Calculated properties

## ScAsSe<sub>2</sub>Te, 2D slab
HSE06 hybrid DFT results
theoretical E<sub>g</sub>: 0.58 eV

## PdAgSn<sub>8</sub> in C222
DFT-LDA results
theoretical E<sub>g</sub>: 0.00 eV

## hexagonal Mg<sub>2</sub>Ni in P6<sub>2</sub>22
EAM (force field) results
remark: doubtful: it relaxed to a cell whose proportions differ from the given one's by over 8%
volume: 19.2 Å3/atom
measured: volume 17.25 Å³/atom (diffraction)

## Ca<sub>3</sub>ZnO<sub>4</sub> in Pm-3m
DFT (PBE) results
bulk modulus K: 113 GPa